Cd2SiTe4 in I-4 by vdW-DF3-opt2 => ΔH_f -0.22 eV per atom
Mn3OF5 in C2/m by r2SCAN => ΔH_f -2.73 eV per atom
BaNi2Si2 in I4/mmm by r2SCAN => ΔH_f -0.52 eV per atom
Sc4Mg3Fe in Im-3m by r2SCAN => ΔH_f 0.06 eV per atom
HgPdP2O7 in C2/c by r2SCAN+rVV10 => ΔH_f -1.71 eV per atom
Ni3Cu in Pm-3m by r2SCAN => ΔH_f 0.05 eV per atom
Sc5SbSe4 in R-3m by r2SCAN => ΔH_f -1.66 eV per atom
ordered Ga0.5Al0.5N in P3m1 by r2SCAN+rVV10 => ΔH_f -1.19 eV per atom
rock-salt NdSe by r2SCAN+rVV10 => ΔH_f -2.13 eV per atom [measured: formation enthalpy = -409.9 kJ/mol (single crystal, 298.15 K, derived from atomisation enthalpy, Knudsen effusion mass spectrometry)]
RbScO2 in P63/mmc by r2SCAN => ΔH_f -2.94 eV per atom
Dy9Al5S21 in R3 by r2SCAN => ΔH_f -2.00 eV per atom
MgHfN2 in I41/amd by r2SCAN => ΔH_f -1.68 eV per atom
calcium-ferrite-type CaCr2O4 by r2SCAN => ΔH_f -2.74 eV per atom [measured: formation enthalpy = -1830 kJ/mol (298 K, thermochemical tables)]
Y7Ga2Te2 in Imm2 by r2SCAN+rVV10 => ΔH_f -0.91 eV per atom
BaSiO3 in C2/c by r2SCAN => ΔH_f -3.24 eV per atom [measured: BaSiO3 (P212121): formation enthalpy = -1623.6 kJ/mol (298 K)]
Ni2In-type MnPtGa by r2SCAN => ΔH_f -0.66 eV per atom
orthorhombic YF3 in Pnma by HSE06 => ΔH_f -4.33 eV per atom [measured: formation enthalpy = -1718 kJ/mol (at 298 K)]
yavapaiite-type BaGe(PO4)2 in C2/m by r2SCAN+U => ΔH_f -2.66 eV per atom
Sc5Pt4Hg in R-3m by r2SCAN => ΔH_f -1.13 eV per atom
Sb3Te2S in P-3m1 by vdW-DF-cx => ΔH_f -0.15 eV per atom
orthorhombic CaZrO3 in Pnma by PBE0 => ΔH_f -3.45 eV per atom [measured: formation enthalpy = -1766.9 kJ/mol (perovskite, 298.15 K)]
Bi2ScSe4Cl in C2/m by r2SCAN+rVV10 => ΔH_f -1.05 eV per atom
Tb2(CN2)3 in C2/m by rev-vdW-DF2 => ΔH_f -0.88 eV per atom
AlTi4N3 in P63/mmc by r2SCAN => ΔH_f -1.64 eV per atom
La3InTe6 in Pnnm by r2SCAN+rVV10 => ΔH_f -1.51 eV per atom
HfTe4 in P21/m by r2SCAN => ΔH_f -0.58 eV per atom
Fe2Rh5Si in Pbam by r2SCAN => ΔH_f -0.41 eV per atom
ZnBe2S3 in Fdd2 by r2SCAN+rVV10 => ΔH_f -1.13 eV per atom
Ba2TeO5 in C2/c by r2SCAN+rVV10 => ΔH_f -2.34 eV per atom
Sc6Se5S in C2/m by r2SCAN => ΔH_f -1.88 eV per atom
NaBaSn2 in Pnma by r2SCAN+rVV10 => ΔH_f -0.61 eV per atom
PbNbO3 in Imma by r2SCAN => ΔH_f -2.17 eV per atom